1. Ag2GeSbS4 (110) [Pmn21, No. 31], 10.3-Å-thick slab: r2SCAN+D3(BJ)-ATM specific surface energy 0.11 J/m^2
2. TaNb2W3Al2 [C2]: r²SCAN volume 16.3 Å³ per atom
3. TiHf2C2N [P3m1, No. 156], neutral titanium vacancy, 24-atom simulation cell: PBEsol+DMFT highest long-lived on-site d-electron moment in the paramagnetic (PM) phase 0.000 μB, max. d-shell μ_inst 1.454 μB
4. Ba2UMnO6 [Fm-3m, No. 225], substitutional tungsten impurity at the uranium site, sublattice concentration 1/4: PBEsol+SOC (remark: doubtful: the moment doesn't fit the electron count, so bands are partly filled on this k-mesh) net magnetic moment of the simulation cell (spin only) 19.36 μB, maximum spin magnetic moment on a single atom 4.131 μB, largest orbital moment magnitude on any atom 0.762 μB
5. Mg2Pt5P2 [P4/mmm]: r²SCAN electronic DOS in a window of about ±0.4 eV centered on the Fermi energy 0.245 states/eV per atom, Voigt–Reuss–Hill shear modulus 54.73 GPa, VRH Young's modulus 148.9 GPa, elastic constant C11 248.4 GPa, elastic constant C12 107.8 GPa, elastic constant C13 157.4 GPa
6. LaCN2F [Cmcm], (100) surface, 7.7 Å film: r2SCAN+SOC ionization potential 5.27 eV
7. HfRhP [P31m, No. 157], neutral phosphorus vacancy (next to 3 Hf and 6 Rh), 27-atom cell, μ_i = μ_i(pure element): HSE (remark: doubtful: it includes the strain energy of another functional's geometry) E_form 1.82 eV
8. Pt3Sb2 (110) [Ibam, No. 72], 11.1-Å-thick slab: PET-OMAD-S (machine-learned potential) specific surface energy 1.43 J/m^2
9. Au5Ag (10-10) [P-62m, No. 189], 4.3-Å-thick slab: EAM (force field) specific surface energy 1.22 J/m^2
10. PbHgSeS [Pm, No. 6]: HSE12s calculated electronic band gap 1.18 eV
11. Sc2HfIn [P4/mmm], Zr substituting for Sc, 1 in 16: HSE electronic DOS in a window of about ±0.4 eV centered on the Fermi energy 0.755 states/eV per atom
12. Sr2CN2ClBr [Cm], S substituting for Cl, 1 in 6: r²SCAN net magnetic moment of the simulation cell (spin only) 1 μB
13. Re2S3Se [P-1]: HSE06+D3(BJ) electron band mass 0.62 m_e
14. CaZn [Cmcm]: r²SCAN cell parameter a 4.204 Å, b-axis lattice constant 11.18 Å, c lattice constant 4.450 Å; vs experiment: a = 4.202, b = 11.61, c = 4.442 Å (quoted from ICSD entry 58944, on the paper's own axes)
15. InGa2As2Sb (100) [Imm2, No. 44], 6.3-Å-thick slab: HSE calculated E_g^dir 1.223 eV
16. HfTa2NbN4 (11-20) [P3m1, No. 156], 6.0-Å-thick slab: mBEEF work function φ 4.03 eV
17. NP-LaPdSn: r2SCAN+SOC (remark: doubtful: it includes the strain energy of another functional's geometry) formation energy -0.98 eV per atom
18. Hf2TiN2 [C2/m, No. 12], substitutional carbon impurity at the nitrogen site (next to 5 Hf and 1 Ti), sublattice concentration 1/12: rev-vdW-DF2 electronic DOS in a window of about ±0.4 eV centered on the Fermi energy 0.447 states/eV per atom
19. Ga3Al2P5 (100) [Imm2, No. 44], 3.9-Å-thick slab: LDA (remark: doubtful: it includes the strain energy of another functional's geometry) specific surface energy 0.84 J/m^2
20. Ga4AlN2P3 (11-20) [R3m, No. 160], 7.2-Å-thick slab: r²SCAN electron affinity (EA) 4.17 eV
21. Zr4Ta3Nb4VN4 [I4mm]: SevenNet-l3i5 (machine-learned potential) transverse acoustic velocity v_T in polycrystalline form 2.316 km s⁻¹, Debye characteristic temperature from elastic data 312.9 K
22. rhombohedral LaAlO3 [R-3c], Ti substituting for La, 1 in 8: r²SCAN (remark: doubtful: the run may have ended in a false, metastable or unconverged electronic or spin state) substitutional energy 4.58 eV
23. AgFeO2 [C2/c], (001) surface, 7.4 Å film: GGA-PBEsol specific surface energy 0.56 J/m^2
24. Fr2BeSe2 [Ibam, No. 72], substitutional aluminum impurity at the beryllium site, sublattice concentration 1/6: r²SCAN cell parameter a 8.001 Å, b-axis lattice constant 14.68 Å, c lattice constant 6.339 Å, doped-site bond distance d_avg, averaged over the 4 nearest neighbours 2.405 Å, relative change in volume per atom 6.481 %
25. Li2CeN2 [P-3m1], C substituting for N, 1 in 12: GGA-PBEsol net magnetic moment of the simulation cell (spin only) 1 μB, maximum spin magnetic moment on a single atom 0.246 μB
26. Hf3Co2Ge3 [Cmcm, No. 63]: SOGGA formation energy -0.77 eV per atom
27. Mg3PdAl3Ge2 [P-62m, No. 189]: MACE-MPA-0 (machine-learned potential) elastic constant C44 36.65 GPa, Poisson's ratio (Voigt–Reuss–Hill average) 0.310, longitudinal sound speed in the polycrystalline material 5.452 km s⁻¹, transverse acoustic velocity v_T in polycrystalline form 2.861 km s⁻¹, Debye characteristic temperature from elastic data 363.7 K
28. Rb3HCl2, (11-20) film, about 9 Å thick ({110} on the underlying cubic axes), with K for the outermost Rb: HSE ionization potential 4.51 eV
29. Hf5TaRu6 [Immm, No. 71], neutral hafnium-on-ruthenium antisite (next to 6 Hf, 6 Ru and 2 Ta), 24-atom simulation cell: r²SCAN average outward breathing displacement of the defect's nearest neighbours 0.035 Å, largest host-atom relaxation distance 0.055 Å
30. HfZr3MoC5 [R3m, No. 160], substitutional fluorine impurity at the carbon site (site 3 of 5), sublattice concentration 1/15: r2SCAN+D3(BJ) electronic DOS in a window of about ±0.4 eV centered on the Fermi energy 0.256 states/eV per atom
31. Cd4SnS5 (100) [I4/mmm, No. 139], 7.7-Å-thick slab: r²SCAN average nearest-neighbor distance ⟨d_NN⟩ 2.588 Å, geometric slab thickness excluding atomic radii 7.233 Å, smallest interatomic separation 2.548 Å
32. In5Ga2AsSb6 [Cm], Pb substituting for Ga (next to 1 As and 3 Sb), 1 in 6: r2SCAN+rVV10 (remark: doubtful) substitutional energy 0.79 eV